Computed values

Formula, Space group, Case, Method, Remark, Result, observed
manganese(III) arsenate, "C2/c, monoclinic", -, r2SCAN+U+rVV10, -, cell volume per atom 11.6 Å3/atom, "MnAsO4 (P21/c): volume 11.89 Å³/atom (293 K, diffraction)"
AgCoCrF6, Pc, -, r2SCAN+U, -, transport spin polarization for the optimal current direction 0.0 %; largest altermagnetic band splitting 0.00 eV; average altermagnetic spin splitting 0.000 eV; energy of the lowest non-altermagnetic order relative to the lowest altermagnetic order -1.7 meV per magnetic atom, -
olivine iron phosphate, "Pnma, orthorhombic", -, r2SCAN+U, -, net magnetic moment μ 0.00 μ_B/atom, -
GaAlO3, "R-3, rhombohedral", -, HSE, -, bulk modulus K at the HSE06 level 246 GPa; elastic shear modulus μ at the HSE06 level 126 GPa; modulus of elasticity (HSE06) 324 GPa, -
CrCoSiP, "P2_1, monoclinic", non-spin-polarized, r²SCAN, -, heat of formation -0.28 eV atom⁻¹, -
Cs2CoMnCl6, P-3m1, -, r2SCAN+U+rVV10, the magnetic order is undecided, net magnetic moment μ 0.20 μ_B/atom, -
GdB9, Pm-3m, -, r²SCAN, -, cell volume per atom 9.2 Å3/atom, -
NbKr2Br5, P-1, no spin, r2SCAN+rVV10, -, crystal density 4.06 g/cm3; cohesive energy 2.55 eV atom⁻¹, -